Computed values

h-BN (#194), -3% biaxial strain in the (0001) plane
functional: GFN1-xTB (tight binding)
cell volume per atom: 9 Å3/atom
experiment: unstrained BN (P63/mmc): volume = 9.04 Å³/atom (diffraction)

CeZr intermetallic (#166), +1.5% biaxial strain in the (0001) plane, other dimensions held
functional: PBEsol
density of electronic states g(E) within roughly 0.2 eV on either side of the Fermi level: 2.515 states/eV per atom
mean magnitude of the group velocity on the Fermi surface: 2.582 10⁵ m/s
E_strain: 4.489 meV per atom
average of the two in-plane principal stresses (tension taken as positive): 2.179 GPa

GeBi3GaTe7 (#156)
functional: LDA
density of electronic states g(E) within roughly 0.4 eV on either side of the Fermi level: 0.261 states/eV per atom

potassium sodium bromide KNaBr2 (#164), on the lattice of KAgBr2
functional: PBEsol
direction-averaged hole mass mh (harmonic mean): 1.023 m₀

TiSTe, sheet, -0.75% uniaxial strain in its plane, at right angles to a shortest lattice vector
functional: PET-OMat-S (machine-learned potential)
E_strain: 0.342 meV per atom
uniaxial membrane stress (negative in compression): -0.406 N/m

InGa2As2Bi (#156)
functional: PBEsol+D3(BJ)
density of electronic states g(E) within roughly 0.2 eV on either side of the Fermi level: 0.172 states/eV per atom

LiMnAsO4 (Pnma), +0.5% uniaxial strain along [001]
functional: PBE
remark: not the ground state
cell volume per atom: 12 Å3/atom

AlB3N4 (#38)
functional: rVV10
remark: doubtful
direction-averaged hole mass mh (harmonic mean): 1.345 m₀